1. RbAuSeS2 (C2/c, no. 15), (001)-oriented surface, 13.7 Å thick layer: GGA-PBEsol γ_surf 0.1 J/m²
2. Ti2Pt9In (P4/mmm), V substituting for Ti, 1 in 4: GGA-PBEsol (remark: doubtful) net magnetic moment of the simulation cell (spin only) 0.664 μB
3. K2CeCuAgS4 (Cm): PET-OMat-S (machine-learned potential) Voigt–Reuss–Hill shear modulus 14.82 GPa, polycrystalline Young's modulus (Hill) 38.40 GPa, maximum zone-centre phonon frequency ω_max of the modelled cell 279.0 cm-1, excess enthalpy over a mechanical mixture of C2/m K2CeCu2S4 and C2/m K2CeAg2S4 9.342 meV per atom, Poisson's ratio (Voigt–Reuss–Hill average) 0.296, polycrystalline P-wave velocity 3.603 km s⁻¹
4. Sr2CaMg3 (P4/mmm), (110) surface, 5.7 Å film: r2SCAN+rVV10 density of states within about 0.2 eV of the Fermi energy 0.927 states/eV per atom
5. tetragonal perovskite SnTiO3 (P4mm, no. 99), tin-site aluminum (Al_Sn), 10% Al-doped: r2SCAN+rVV10 calculated largest gap near E_F 1.714 eV, calculated gap between the highest occupied and lowest unoccupied levels 0.000 eV; vs experiment: undoped SnTiO3 (R-3): band gap = 1.82 eV (powder, diffuse reflectance)
6. PdNiSn4 (P4/mmm): HISS calculated energy gap 0.0 eV
7. Ca3CuIn3Si2 (P31m, no. 157), neutral silicon-on-indium antisite defect (Si_In), 27 atoms per supercell: HSE06 density of states within about 0.4 eV of the Fermi energy 0.229 states/eV per atom
8. SrMnTeO6 (P312, no. 149), neutral vacant oxygen site (Va_O), 27 atoms per supercell: GGA-PBEsol net magnetic moment of the simulation cell (spin only) 9 μB, highest spin moment of any atom 2.489 μB
9. LiBC (P63/mmc), (11-20) surface, 6.9 Å film: r²SCAN calculated lowest direct bandgap 1.393 eV
10. CuP4 (P2_1/c, no. 14), (010)-oriented surface, 4.8 Å thick layer: r2SCAN+D3(BJ)-ATM density of states within about 0.2 eV of the Fermi energy 0.420 states/eV per atom
11. Hf7TiC6N2 (Cm, no. 8), neutral carbon-on-nitrogen antisite defect (C_N) (site 2 of 2), 32 atoms per supercell: HSE12s density of states within about 0.4 eV of the Fermi energy 0.109 states/eV per atom
12. RuAgCu2, (11-20)-oriented slab, thickness ≈ 8 Å, Pt substituted for the outermost Ag: r²SCAN calculated energy gap 0.0 eV
13. Ni6In2C (Fm-3m, no. 225), neutral vacant indium site (Va_In), supercell size: 36 atoms, reference: pure elements: LDA (remark: doubtful: it includes the strain energy of another functional's geometry) formation energy 2.7 eV
14. CrPt2Al (P4/mmm, no. 123), neutral aluminum-on-chromium antisite defect (Al_Cr), 32 atoms per supercell: r²SCAN density of states within about 0.4 eV of the Fermi energy 0.415 states/eV per atom, DOS spin polarization near E_F 36.24 %, net magnetic moment of the simulation cell (spin only) 27.97 μB, highest spin moment of any atom 3.559 μB
15. TiPd3 (I4/mmm, no. 139), palladium-site gold (Au_Pd) (site 2 of 2), 1-in-24 replacement: GGA-PBEsol density of states within about 0.4 eV of the Fermi energy 0.602 states/eV per atom
16. Sb6Se4Te5 (C2/m, no. 12): PBEsol+D3(BJ) (remark: doubtful: it includes the strain energy of another functional's geometry) enthalpy of formation -0.1 eV/atom
17. LaLuCu2O2Se2 (P4mm, no. 99), oxygen-site phosphorus (P_O), 1-in-8 replacement: HSE06 calculated largest gap near E_F 1.083 eV, calculated gap between the highest occupied and lowest unoccupied levels 0.000 eV
18. La2AsSe (I41/amd), (001) surface, 6.1 Å film: GGA-PBEsol density of states within about 0.2 eV of the Fermi energy 0.506 states/eV per atom
19. Zr3TaC2N2 (R-3m, no. 166), (11-20)-oriented surface, 6.4 Å thick layer: HSE06 work function 3.2 eV
20. Pt3Ir2Al (Cmmm): optB88-vdW (remark: doubtful: it includes the strain energy of another functional's geometry) enthalpy of formation -0.3 eV/atom
21. Cs3KCl4 (Cmmm), neutral Cs vacancy (site 2 of 2), 32-atom cell, from the pure elements: PET-OMat-S (machine-learned potential) formation energy 3.2 eV
22. Sn3Te (P4/mmm, no. 123), tellurium-site sulfur (S_Te), 1-in-8 replacement: GGA-PBEsol density of states within about 0.4 eV of the Fermi energy 0.436 states/eV per atom
23. Cr5Fe3 (Cmmm), (010) surface, 9.9 Å film: EV93 (remark: doubtful) density of states within about 0.2 eV of the Fermi energy 0.889 states/eV per atom, DOS spin polarization near E_F -12.58 %, highest spin moment of any atom 2.534 μB
24. Ba2Bi2O2Te3 (C2/m, no. 12): vdW-DF2 orientationally averaged effective hole mass (harmonic average) 0.345 m₀